Computed values

r²SCAN+rVV10 gives BaTl3 (space group P6_3/mmc) a total magnetic moment per atom of 0.0 Bohr magnetons per atom. DFT-r2SCAN gives NiRhAl2 (space group Fm-3m) a D_calc of 7.10 g/cc, a signed distance to the hull of all other phases (positive above) of 59 meV atom⁻¹, an E_coh of 5.18 eV/atom and a density of states at the Fermi energy of 0.60 per eV per atom. DFT-r2SCAN gives Fe4Ti2O9 (space group P1) a volume per atom of 10 Å3/atom. the RPA on formation and cohesion (on r²SCAN's orbitals) gives TiRu3Be8 (space group P3m1) a RPA atomization energy per atom of 4.58 eV/atom. DFT-r2SCAN predicts that Mn2Ga3(11-20) (space group P-3m1) has a surface energy σ of 1.1 J/m^2. DFT-r2SCAN gives the (111) surface of Fe5GaAl4 (space group P4/mmm) a surface energy σ of 1.9 J/m^2. DFT-r2SCAN predicts that Ta5Ge3 (space group I4/mcm) has a shear elastic modulus of 119 GPa and a Young's modulus E of 302 GPa. HSE06+D3 gives CaCo4(TeO3)4Cl2 (space group C2/c) a volume per atom of 15 Å3/atom. When it is measured, the volume is 15.96 Å³/atom (296 K, diffraction). DFT-r2SCAN predicts that ZrNi4Sn (space group F-43m) has a volume per atom of 14 Å3/atom. DFT-r2SCAN gives Ag2MnSiSe4 (space group Pmn2_1) a D_calc of 5.15 g/cc, a signed distance to the hull of all other phases (positive above) of 13 meV atom⁻¹ and an E_coh of 3.45 eV/atom. DFT-r2SCAN predicts that CuAl2Cr3S8 (space group R3m) has a D_calc of 3.59 g/cc, a signed distance to the hull of all other phases (positive above) of -4 meV atom⁻¹ and an E_coh of 4.32 eV/atom. DFT-r2SCAN gives TiMnPt2(212) (space group P4/mmm) an E_vac − E_F of 4.3 eV. DFT-r2SCAN predicts that HfTi2C(130) (space group Cmmm) has a surface energy σ of 2.1 J/m^2. DFT-r2SCAN gives Eu2MgH6 (space group P-3m1) (remark: not an altermagnet) a spin polarisation of the current along its most favourable direction of 0.00 %, a maximum altermagnetic spin splitting of 0.00 eV and an average AM spin splitting of 0.000 eV. r²SCAN+rVV10 gives ScSbS4 (space group P-1) (remark: the crystal is unstable) an energy change ΔE on losing sulfur as a solid of -1.01 eV per S atom. r²SCAN+D4 gives a (10-14) slab of pilsenite (Bi4Te3) a surface energy σ of 0.5 J/m^2.